Calculated properties

| Formula | Symmetry | Functional | Result | lab value |
|---|---|---|---|---|
| HfZr₂O | Pnna | DFT (r2SCAN) | shortest Hf–O bond length 2.25 Å; shortest Zr–O bond length 2.28 Å | - |
| Sc2CoAgGa4 | Amm2 | DFT (r2SCAN) | stiffness matrix element C44 41.3 GPa; stiffness matrix element C55 68.5 GPa; stiffness matrix element C66 91.4 GPa | - |
| KTaMoO6 | P3 | r2SCAN shifted to the HSE06 gap | refractive index at 589 nm (E ⊥ c) 2.12; refractive index along the c axis at 589 nm 1.86 | - |
| ZrAgAl | Imma | DFT (r2SCAN) | local magnetic moment on Zr 0.68 Bohr magnetons; local magnetic moment on Ag 0.04 Bohr magnetons | - |
| C₁₄H₁₆F₂O₂ | P-1 | r2SCAN+rVV10 | C 2p PDOS per atom integrated over occupied states 2.8; occupied C 2p band centre relative to the VBM -4.51 eV; H 1s PDOS per atom integrated over occupied states 0.7; occupied H 1s band centre relative to the VBM -5.10 eV; O 2p PDOS per atom integrated over occupied states 4.5; occupied O 2p band centre relative to the VBM -3.66 eV | - |
| BaTe₃ (barium tritelluride) | Pmma | r2SCAN+rVV10 | mean Bader basin volume V_Bader of Ba 28.8 Å³; mean Bader basin volume V_Bader of Te 39.3 Å³ | - |
| CaCuGa₄ | Cmcm | DFT (r2SCAN) | Ca 3d PDOS at EF (states/eV/Ca atom) 0.23; Cu 3d PDOS at EF (states/eV/Cu atom) 0.070; Ga 4s PDOS at EF (states/eV/Ga atom) 0.071; Ga 4p PDOS at EF (states/eV/Ga atom) 0.20 | - |
| MnPt₆Ag | P4/mmm | DFT (r2SCAN) | cell volume per atom 15 Å³/atom | - |
| ScNi | Cmcm | DFT (r2SCAN) | distance between nearest nickel atoms 2.52 Å; shortest Sc–Ni bond length 2.63 Å | - |
| Ba₁₃Ca₃ | Amm2 | DFT (r2SCAN) | Ba 5p PDOS per atom integrated over occupied states 6.0; barium 5p band centre (filled states only, Fermi level at zero) -14.67 eV | - |
| C₂₀H₁₀Cl₂N₂O₂ (dichloroquinacridone) | P-1 | r2SCAN+rVV10 | ΔE_hull 247 meV/atom; cohesive energy per atom 5.56 eV/atom; ρ 1.78 g/cm3 | - |
| Sr₈Sb₅Te | I-4 | r2SCAN+rVV10 | product of resistivity and electron mean free path along the least favourable axis 59.8 ×10⁻¹⁶ Ω m² | - |
| Yb₂Te₂S₂O₁₃ | P-1 | DFT (r2SCAN) | cell volume per atom 15 Å³/atom | volume = 14.51 Å³/atom (298 K, diffraction) |
| Cs₈Ni₃O₈ | C2/m | r2SCAN+U+rVV10 shifted to the HSE06 gap | calculated onset–gap separation (E_onset − E_gap) 0.02 eV; direct optical absorption onset E_onset at 10 μm⁻¹ 3.58 eV; α at 589 nm (direct transitions only) 0.00 per μm; η_max of an ideal 0.5 μm thick solar cell (direct transitions only) 5.6 % | - |
| ZrNF | P21/c | r2SCAN+SOC | hole-band spin splitting 0.00 meV; VB spin-splitting coefficient α 0.00 eV Å; spin splitting ΔCB 0.00 meV; SOC-induced spin-splitting parameter α (conduction band) 0.00 eV Å | - |
| RaCaI₄ | P2/c | r2SCAN+rVV10 | average QTAIM charge of Ra 1.56 e; average QTAIM charge of Ca 1.54 e; average QTAIM charge of I -0.77 e | - |